DFT results

## Ba$_{3}$Mg$_{6}$Pt$_{3}$Ag$_{2}$Au [Fmm2, #42], biaxial ε$_{∥}$ = +3%, (010) plane
DFT (PBEsol) results
mean atomic volume: 24.4 A^3/atom

## Al$_{7}$Sb$_{5}$As$_{2}$ [R3m, #160], biaxial ε$_{∥}$ = +1%, (0001) plane
DFT (PBEsol) results
mean atomic volume: 27.8 A^3/atom

## Ba$_{6}$SnO$_{8}$ [Fm$\bar{3}$m, #225], biaxial ε$_{∥}$ = +1.5%, (001) plane
hybrid DFT (HSE06) results
mean atomic volume: 21.1 A^3/atom

## CrPt$_{6}$P [P4/mmm, #123]
MACE-MPA-0 (machine-learned potential) results
mean atomic volume: 15.1 A^3/atom

## C$_{50}$H$_{60}$N$_{4}$S$_{2}$ [P$\bar{1}$, #2], P = 2 GPa
r2SCAN+D3(BJ) results
mean atomic volume: 8.0 A^3/atom
measured: C50H60N4S2 (P-1) at ambient pressure: volume = 9.71 Å³/atom (293 K, diffraction)

## SbScO$_{3}$ [R3m, #160]
DFT (PBEsol) results
mean atomic volume: 14.5 A^3/atom

## stannite Cu$_{2}$CdGeSe$_{4}$ [I$\bar{4}$2m, #121], biaxial ε$_{∥}$ = -3%, (100) plane
PET-OMat-S+D3(BJ) (machine-learned potential) results
mean atomic volume: 22.4 A^3/atom

## Cd5HgS3TeSe2 [Cm], -2.4% biaxial strain in the (001) plane
hybrid DFT (HSE06) results
mean atomic volume: 27.7 A^3/atom

## Tl2Se [P-3m1]
DFT (PBEsol) results
mean atomic volume: 30.9 A^3/atom

## Mg$_{2}$Pt$_{9}$Pd [P4/mmm, #123]
hybrid DFT (HSE06) results
mean atomic volume: 15.0 A^3/atom

## PdSe2 [Pa-3], +2% uniaxial strain along [010]
DFT (PBEsol) results
mean atomic volume: 19.5 A^3/atom
measured: unstrained PdSe2 (Pbca): volume = 21.20 Å³/atom (diffraction)

## Sc2HfNiCu2Al3 [Cm]
DFT (r2SCAN) results
mean atomic volume: 16.1 A^3/atom

## rhombohedral perovskite KNbO$_{3}$, biaxial ε$_{∥}$ = -1%, (10$\bar{1}$0) plane
PET-OMat-S (machine-learned potential) results
mean atomic volume: 13.6 A^3/atom
measured: unstrained KNbO3 (P4mm): volume = 12.98 Å³/atom (diffraction)

## LaInS$_{2}$ [R$\bar{3}$m, #166], P = 1 GPa
DFT (PBEsol) results
mean atomic volume: 27.0 A^3/atom

## SbSO [I4/mmm, #139]
DFT (r2SCAN) results
mean atomic volume: 17.4 A^3/atom

## Fe3GaC2 [P63/mmc]
hybrid DFT (HSE06) results
remark: doubtful
mean atomic volume: 10.1 A^3/atom